First-principles data

Cr1 Ga1 Ge1 S5 in #62 was studied in r²SCAN+rVV10, where its volume equals 22.0 Å³/atom. P2 Sr2 Ta1 in #26 was studied in r2SCAN, where its volume equals 25.3 Å³/atom. Within r2SCAN, Co2 Cu1 Ge3 in #123 is found to have a volume of 13.1 Å³/atom. Within r2SCAN, SrMgFe2 in Immm is found to have a volume of 25.7 Å³/atom. Within r2SCAN, Ga3 H4 K4 Mn1 O12 in #81 is found to have a volume of 14.0 Å³/atom. Pb2ScOsO6 in Ima2 was studied in r2SCAN, where its volume equals 14.6 Å³/atom. Within r2SCAN, Au3 Fe3 Mo1 Sn1 Zn1 in #99 is found to have a volume of 16.1 Å³/atom. Within r2SCAN, N11 Sn1 Ti11 in #123 is found to have a volume of 10.5 Å³/atom. B1 Co2 Fe2 in #12 was studied in r2SCAN, where its volume equals 10.0 Å³/atom. Within r2SCAN, Co1 Se4 Sr2 in #62 is found to have a volume of 26.0 Å³/atom. Rb13Fe17O32 in I-4 was studied in HSE06, where its volume equals 16.9 Å³/atom. Within r²SCAN+rVV10, Ge1 N2 S1 Si1 in #5 is found to have a volume of 14.6 Å³/atom. Within r²SCAN+rVV10, Hg2 Te1 in #4 is found to have a volume of 31.3 Å³/atom. Hf1 Nb2 O7 in #15 was studied in r²SCAN+rVV10, where its volume equals 12.1 Å³/atom. Within r²SCAN+U, In3 Ni1 O6 in #162 is found to have a volume of 13.1 Å³/atom. beryllium phosphide (Be3P2) in #137 was studied in r2SCAN, where its volume equals 13.2 Å³/atom. rhodium triantimonide (RhSb3) in #204 (no spin) was studied in r²SCAN+rVV10, where its volume equals 24.9 Å³/atom. Experimentally, RhSb3 (Im-3) has a volume of 24.59 Å³/atom (diffraction). Within r2SCAN, Bi1 Si3 Sn3 in #1 is found to have a volume of 30.0 Å³/atom. O6 Ru1 Si1 in #113 was studied in r²SCAN+rVV10, where its volume equals 12.5 Å³/atom. Ge1 Hf2 Ni1 Te5 in #160 was studied in r²SCAN+rVV10, where its volume equals 28.3 Å³/atom. VSi4C5 in I-4 was studied in PBEsol, where its volume equals 10.6 Å³/atom. Within r2SCAN, Co1 Cr1 Fe1 Mn1 N4 in #82 is found to have a volume of 10.6 Å³/atom. Within r2SCAN, Ba1 Mg1 Mo1 O5 in #2 is found to have a volume of 15.6 Å³/atom. N3 Nb1 Sn1 Sr1 in #11 was studied in r2SCAN, where its volume equals 16.4 Å³/atom.